Simulation summary

- Ca2NH (P-3m1): SevenNet-0 (machine-learned potential) formation energy from the elements -0.78 eV atom⁻¹
- thorium diantimonide (P4/nmm, tetragonal), +0.75% (110) biaxial strain: r2SCAN meta-GGA volume per atom 30.2 Å^3/atom [measured: unstrained ThSb2 (P4/nmm): volume = 28.97 Å³/atom (diffraction)]
- α-titanium, (0001)-plane biaxial strain: -2.4%, cell clamped out of plane: SevenNet-0 (machine-learned potential) (remark: without LO-TO splitting) top zone-centre optical mode 119 cm-1
- TiSTe, sheet, +1% biaxial strain in its plane: DFT (PBEsol) average distance from each atom to its closest neighbor 2.516 angstrom, vertical height h between the lowest and highest atoms 3.087 angstrom, min. Te–1NN distance 2.784 angstrom, maximum first-shell bond length around tellurium 2.784 angstrom
- manganese orthotellurate (R3, rhombohedral): PET-OMat-S (machine-learned potential) modulus of rigidity (Hill average) 49.11 GPa, E_VRH 130.7 GPa, single-crystal elastic constant C11 226.9 GPa, single-crystal elastic constant C12 119.2 GPa, single-crystal elastic constant C13 80.53 GPa, single-crystal elastic constant C33 169.3 GPa
- Ba2TiVS6 (P-3m1), -2% biaxial strain in the (0001) plane: r2SCAN meta-GGA (remark: doubtful) density of states within about 0.2 eV of the Fermi energy 0.248 states/eV per atom, DOS spin polarization near EF 47.52 %
- Co2NF (P-4m2): PET-MAD-S 1.6 (machine-learned potential) modulus of rigidity (Hill average) 54.28 GPa, E_VRH 145.2 GPa, single-crystal elastic constant C11 211.3 GPa, single-crystal elastic constant C12 51.50 GPa, single-crystal elastic constant C13 173.0 GPa, single-crystal elastic constant C33 377.8 GPa
- PtNiGe₂ (P2₁/c, monoclinic), under uniaxial strain of -2.4% in the [001] direction: CHGNet 0.3.0 (machine-learned potential) volume per atom 15.6 Å^3/atom
- GaAl₆SbAs₆ (Cm, monoclinic): rSCAN (remark: doubtful: it includes the strain energy of another functional's geometry) formation energy from the elements -0.56 eV atom⁻¹
- C15b Laves phase MgCu₄Sn: r2SCAN meta-GGA (remark: doubtful: it includes the strain energy of another functional's geometry) formation energy from the elements -0.11 eV atom⁻¹
- La₂FeScO₆ (P4/mmm, tetragonal): AM05 (remark: doubtful) largest local spin magnetic moment μ_spin 2.216 μ_B
- HfZrS₂Se₂ (Pm, monoclinic), under uniaxial strain of +1.6% in the [010] direction: PET-OMat-S+D3(BJ) (machine-learned potential) strain energy Es 2.071 meV atom⁻¹, uniaxial stress (tension positive) 1.778 GPa
- cubic perovskite KMnF3 (Pm-3m): DFT-LDA (remark: not the ground state; doubtful: it includes the strain energy of another functional's geometry) formation energy from the elements -2.70 eV atom⁻¹
- In₆TeSe₃S₂, two-dimensional structure: DFT (PBEsol) (remark: doubtful) E_vac − E_CBM 4.48 eV
- CoBi₂GeO₆ (R3, rhombohedral), (0001)-plane biaxial strain: -2.25%, cell clamped out of plane: DFT-LDA net magnetization 0.30 μ_B/atom
- SnSi₄C₅ (P3m1, trigonal): DFT (PBEsol) volume per atom 11.6 Å^3/atom
- Pb2HfTiO6 (Fm-3m), -2.25% biaxial strain in the (001) plane: DFT-LDA theoretical minimum direct energy gap 2.264 eV
- LiAgSbNi₃O₈ (R3m, rhombohedral): DFT (PBEsol) density of states within about 0.4 eV of the Fermi energy 0.413 states/eV per atom, DOS spin polarization near EF 76.43 %, largest local spin magnetic moment μ_spin 0.757 μ_B
- BaTaO₃ (Pm3̄m, cubic), -1% (111) biaxial strain: rev-vdW-DF2 density of states within about 0.2 eV of the Fermi energy 0.230 states/eV per atom, strain energy Es 2.748 meV atom⁻¹, mean in-plane stress σ∥ (positive = tensile) -3.239 GPa
- KLiH2Te2 (Pm), -0.8% uniaxial strain along [001]: DFT (PBE) theoretical minimum direct energy gap 2.295 eV
- dinickel germanide (P6₃/mmc, hexagonal), cell parameters taken from Pt₂Ge: AM05 largest local spin magnetic moment μ_spin 0.000 μ_B
- 6H-silicon carbide, P63mc starting geometry (form 2): SevenNet-0+D3(BJ) (machine-learned potential) volume per atom 10.3 Å^3/atom [measured: volume = 10.36 Å³/atom (6-layer polytype, diffraction)]
- rhombohedral FeF3 (R-3c), +3.38% shear strain between [11-20] and [1-100]: r2SCAN meta-GGA theoretical minimum direct energy gap 2.808 eV
- Mg₅S₃Se₂ (R3m, rhombohedral): DFT-LDA formation energy from the elements -1.32 eV atom⁻¹
- galena (lead sulfide) (Fm3̄m, cubic): PET-OMat-S (machine-learned potential) (remark: without LO-TO splitting) top zone-centre optical mode 42 cm-1 [measured: highest zone-centre phonon = 65.04 cm⁻¹ (300 K, zone-centre TO phonon)]
- W₂MoS₆, two-dimensional structure: HSE06 hybrid DFT theoretical band gap 2.48 eV
- gamma-pentatantalum trisilicide, -1% (0001) biaxial strain: PET-OMAD-S (machine-learned potential) volume per atom 15.5 Å^3/atom [measured: unstrained Ta5Si3 (I4/mcm): volume = 15.44 Å³/atom (diffraction)]
- PbCP2H5I3 (Amm2): DFT (PBE) directionally averaged hole effective mass (harmonic mean) 0.765 m_0
- FeCoNi₂ (Pmma, orthorhombic): MACE-MPA-0 (machine-learned potential) bulk elastic modulus 191 GPa
- TlInSeTe (Ima2, orthorhombic), +1% (010) biaxial strain: DFT (PBE) directionally averaged hole effective mass (harmonic mean) 0.340 m_0, strain energy Es 0.843 meV atom⁻¹, mean in-plane stress σ∥ (positive = tensile) 0.397 GPa
- TiPtAl₂ (Pmc2₁, orthorhombic): DFT (PBEsol) volume per atom 15.1 Å^3/atom
- CoInCu (P3m1, trigonal): DFT (PBEsol) density of states within about 0.4 eV of the Fermi energy 0.976 states/eV per atom, largest local spin magnetic moment μ_spin 1.350 μ_B